Simulation summary

Q: What does LDA give for Ba3Sn2O7 (space group I4/mmm)?
A: The atomic volume is 15 A^3/atom.

Task: estimate the PBE+D3(BJ) result for 3R-tungsten disulfide (space group R3m) (-3.6% equibiaxial strain in (0001)).
Answer: atomic volume 16 A^3/atom
When unstrained WS2 (R3m) is measured, the volume is 17.74 Å³/atom (diffraction).

Task: estimate the PBEsol result for ordered InP0.6Sb0.4 (space group R3m).
Answer: atomic volume 29 A^3/atom

Q: What does PBEsol give for LiAlBiNbO6 (space group Pm)?
A: The atomic volume is 12 A^3/atom.

Q: What does PBE give for PtCd2 (space group Fm-3m)?
A: The atomic volume is 22 A^3/atom.

Q: What does PBEsol give for GdCo2Ge2 (space group I4/mmm)?
A: The atomic volume is 15 A^3/atom.

Task: estimate the PET-OMat-S (machine-learned potential) result for cubic MoC (space group Fm-3m).
Answer: atomic volume 10 A^3/atom

Task: estimate the PBE result for MoP (space group P-6m2) (+3.6% uniaxial strain along [11-20]).
Answer: atomic volume 15 A^3/atom
When unstrained MoP (P-6m2) is measured, the volume is 14.35 Å³/atom (diffraction).

Task: estimate the PBE result for ordered In0.2Ga0.8As0.2Sb0.8 (space group R3m).
Answer: atomic volume 30 A^3/atom

Task: estimate the PBEsol result for In3Ga2AlP6 (space group Cm).
Answer: atomic volume 23 A^3/atom

Task: estimate the PBE result for Zr2Ta3N5 (space group R-3m).
Answer: atomic volume 11 A^3/atom

Task: estimate the rVV10 result for FeTaSe2Te2 (space group P-6m2).
Answer: atomic volume 24 A^3/atom

Task: estimate the LDA result for WO2 (space group P63/mmc).
Answer: atomic volume 11 A^3/atom
Experimentally, WO2 (P21/c) has a volume of 11.09 Å³/atom (diffraction).

Task: estimate the PBE result for LaYAl2O6 (space group Imm2).
Answer: atomic volume 11 A^3/atom

Task: estimate the PBE result for K2ZrMoO6 (space group P4/mmm).
Answer: atomic volume 14 A^3/atom

Q: What does PET-OMat-S (machine-learned potential) give for SmRhIn5 (space group P4/mmm)?
A: The atomic volume is 24 A^3/atom.

Q: What does CHGNet 0.3.0 (machine-learned potential) give for L12 Pt3Zn (space group Pm-3m)?
A: The atomic volume is 15 A^3/atom.
Experimentally, Pt3Zn (Pm-3m) has a volume of 14.75 Å³/atom (diffraction).

Q: What does PBE give for ordered Si0.5Ge0.5 (space group Pmma)?
A: The atomic volume is 22 A^3/atom.

Task: estimate the vdW-DF2 result for Si2GeO6 (space group C2) (-2% equibiaxial strain in (001)).
Answer: atomic volume 13 A^3/atom

Q: What does PBE give for Ba2TiSnO6 (space group Pmm2)?
A: The atomic volume is 14 A^3/atom.

Task: estimate the PBE result for PtNi3Ge4 (space group P4/mmm).
Answer: atomic volume 14 A^3/atom

Task: estimate the PET-MAD-S 1.6 (machine-learned potential) result for TiV (space group R-3m).
Answer: atomic volume 15 A^3/atom

Task: estimate the PET-MAD-S 1.6 (machine-learned potential) result for ordered Hf0.25Zr0.75Se2 (space group P-4m2) (2 GPa).
Answer: atomic volume 24 A^3/atom

Task: estimate the MACE-MPA-0 (machine-learned potential) result for face-centered cubic erbium.
Answer: atomic volume 31 A^3/atom
Experimentally, Er (P63/mmc) has a volume of 30.64 Å³/atom (diffraction).

Q: What does r2SCAN give for TiV3O8 (space group P2/m) (+0.5% equibiaxial strain in (001))?
A: The atomic volume is 10 A^3/atom.

Task: estimate the PET-OMAD-S (machine-learned potential) result for TiO2 (space group Pnma).
Answer: atomic volume 16 A^3/atom
Measurements on TiO2 (P42/mnm) find a volume of 10.41 Å³/atom (diffraction).

Task: estimate the PBE result for ZrMoN2 (space group P-3m1) (-2% uniaxial strain along [1-100]).
Answer: atomic volume 11 A^3/atom

Q: What does r2SCAN give for CdHg3Zn2O6 (space group P3m1) (at 6 GPa)?
A: The atomic volume is 14 A^3/atom.

Q: What does PBEsol give for KScZr2O6 (space group Amm2)?
A: The atomic volume is 14 A^3/atom.

Q: What does r2SCAN give for Ga5PAs4 (space group R3m) (+1% biaxial strain in the (0001) plane)?
A: The atomic volume is 23 A^3/atom.

Task: estimate the r2SCAN result for fcc platinum (12 GPa).
Answer: atomic volume 15 A^3/atom
In the lab, Pt (Fm-3m) at ambient pressure shows a volume of 15.08 Å³/atom (diffraction).

Q: What does PBE give for TaWMo2N4 (space group Pmm2)?
A: The atomic volume is 10 A^3/atom.